Computed values

* anti-Ruddlesden-Popper OSb2Sr4: LAK reciprocal of the direction-averaged inverse hole effective mass 0.329 m_e
* trigonal Co2Ir [P-3m1, No. 164], +1.2% uniaxial strain parallel to [0001]: DFT (PBE) (remark: not the ground state) net magnetization 1.15 μB per atom
* hexagonal AsAuSr [P63/mmc, No. 194], under biaxial strain of +1.5% in the (10-10) plane: DFT (PBE) elastic strain energy 3.420 meV per atom, average in-plane normal stress (+ tensile, − compressive) 1.446 GPa
* Ru3Ga [I4/mmm], on the lattice of Mn3Ga: DFT (PBEsol) average nearest-neighbor distance 2.549 Å, ⟨d⟩ from the Ru site to its 12 NNs 2.578 Å
* LaBrCl2 [Pm], +3% uniaxial strain along [100]: DFT (PBEsol) longest La bond length in the first coordination shell 3.118 Å, mean strain normal to the load axis -0.734 %
* orthorhombic CrFe9Mo2Tb [Imm2, No. 44]: DFT (PBE) formation energy -0.01 eV atom⁻¹
* high quartz (silica), under biaxial strain of -2% in the (0001) plane: non-SCC DFTB (tight binding) elastic strain energy 4.485 meV per atom, average in-plane normal stress (+ tensile, − compressive) -2.747 GPa
* orthorhombic lead sulfide (PbS) [Cmcm, No. 63]: DFT-LDA formation energy -0.59 eV atom⁻¹; vs experiment: PbS (Fm-3m): formation enthalpy = -100.4 kJ/mol, or -0.5203 eV/atom (298 K)
* wurtzite ZnO [P63mc], at 4 GPa: PET-OMAD-S (machine-learned potential) volume 11.5 Å³/atom; vs experiment: ZnO (P63mc) at ambient pressure: volume = 11.90 Å³/atom (293 K, diffraction)
* tetragonal N2ScY [P4/mmm, No. 123]: DFT (PBE) (remark: doubtful: the gap is so narrow that the bands may be crossed or inverted) computed Eg 0.08 eV
* trigonal Ge7Si4Sn5 [P3m1, No. 156]: PET-OMAD-S (machine-learned potential) volume 25.4 Å³/atom
* nevskite (bismuth monoselenide), under biaxial strain of +1.6% in the (0001) plane: PET-MAD-S 1.6+D3(BJ) (machine-learned potential) volume 30.3 Å³/atom; vs experiment: unstrained BiSe (Fm-3m): volume = 26.87 Å³/atom (diffraction)
* tetragonal H2KNa [P4/mmm, No. 123]: BLYP+D3(BJ) lowest optical phonon frequency at Γ (imaginary shown as negative) 84.38 cm-1
* rutile MgF2 [P42/mnm], +2% biaxial strain in the (001) plane: DFT (PBE) static relative permittivity 5.6; vs experiment: unstrained MgF2 (P42/mnm): static permittivity = 5.5
* tetragonal GaNi2Ta2 [P4/mbm, No. 127]: DFT (PBE) net magnetization 0.00 μB per atom
* orthorhombic IrO4Ti [Cmmm, No. 65]: DFT (PBEsol) density of states N(E) averaged over approximately EF ± 0.2 eV 0.371 states/eV per atom
* ScTiN2 [P4/mmm], P4/mmm order with 22% unlike pairs: LAK (remark: doubtful: it includes the strain energy of another functional's geometry) formation energy -1.95 eV atom⁻¹
* rhombohedral molybdenum disulfide: PET-OMat-S+D3(BJ) (machine-learned potential) lowest optical phonon frequency at Γ (imaginary shown as negative) 284.4 cm-1
* Ba3Zr2SnO9 [Pmm2], on the lattice of Ba3Ti2SnO9: DFT (PBE) reciprocal of the direction-averaged inverse hole effective mass 1.062 m_e
* tetragonal CGeSi2 [I-42d, No. 122]: GFN1-xTB (tight binding) (remark: doubtful) reciprocal of the direction-averaged inverse hole effective mass 1.468 m_e
* cubic BiFeV [F-43m, No. 216]: DFT (PBEsol) bulk modulus 157 GPa
* trigonal AlCMnV [P3m1, No. 156], P3m1 configuration, 17% heteroatomic pairs: MACE-MPA-0 (machine-learned potential) relative energy vs. P-6m2 ordering -34.42 meV per atom
* Ru2IrNi [Pmm2], +1.5% uniaxial strain along [100]: r2SCAN meta-GGA density of states N(E) averaged over approximately EF ± 0.2 eV 1.119 states/eV per atom, mean Fermi velocity ⟨vF⟩ 3.262 10⁵ m/s
* orthorhombic HfO10Y4Zr [Amm2, No. 38]: SevenNet-0 (machine-learned potential) bulk modulus 141 GPa